Calculated properties

formula & symmetry & case & method & cell volume per atom [Å³/atom] & expt. \\
\hline
Pt3PdGeSi3 & Pm & - & DFT (PBEsol) & 15 & - \\
NaLiTaNbO6 & C2 & -1% uniaxial strain along [001] & DFT (PBE) & 13 & - \\
TaNbO2S2 & Cm & - & PBE+D3(BJ) & 16 & - \\
MoAg & Cmmm & - & DFT (PBE) & 16 & - \\
KLaO2 & R-3m & +1.2% biaxial strain in the (10-10) plane & PET-OMat-S+D3(BJ) (machine-learned potential) & 19 & unstrained KLaO2 (R-3m): volume = 18.49 Å³/atom (diffraction) \\
Sc2CuGeN4 & P-6m2 & - & DFT (PBEsol) & 12 & - \\
TiSiO4 & F-43m & - & DFT (LDA) & 20 & - \\
Te4Se5 & P1 & P1 order with 22% unlike pairs & DFT (PBEsol) & 28 & - \\
Sr2TiSnO6 & P4/mmm & at 4 GPa & rigid-ion Morse (force field) & 12 & - \\
Sc5InN6 & C2/m & - & PET-MAD-S 1.6 (machine-learned potential) & 12 & - \\
LiAg7 & Fm-3m & -1.6% uniaxial strain along [110] & GFN1-xTB (tight binding) & 18 & - \\
In3AlAs4 & Pmm2 & - & DFT (PBE) & 28 & - \\
AuCuSnBi & P2/m & - & MACE-MPA-0 (machine-learned potential) & 23 & - \\
Pb3ZrTi2O9 & Pmm2 & - & SevenNet-l3i5 (machine-learned potential) & 14 & - \\
gallium selenide & F-43m & - & vdW-DF-C09 & 29 & GaSe (P63/mmc): volume = 24.24 Å³/atom (diffraction) \\
cubic perovskite KNiF3 & Pm-3m & +3% biaxial strain in the (001) plane & DFT (PBE) & 14 & - \\
tantalum & Fm-3m & - & BLYP & 19 & Ta (P-421m): volume = 18.41 Å³/atom (diffraction) \\
GaAl2N3 & P-3m1 & +1.2% biaxial strain in the (10-10) plane & DFT (LDA) & 9 & - \\
Ta2TiMoO8 & Imm2 & - & PET-OMat-S (machine-learned potential) & 12 & - \\
SnGePb6 & P-42m & - & DFT (r2SCAN) & 39 & - \\
SrCaCr4O8 & Immm & - & PBE+U & 14 & - \\
BiAs6 & C2/m & - & WC & 22 & - \\
LaYAl2O6 & P4/mmm & +3% biaxial strain in the (001) plane & PW91 & 11 & - \\
Mn3AlC & Pm-3m & - & SevenNet-l3i5 (machine-learned potential) & 11 & - \\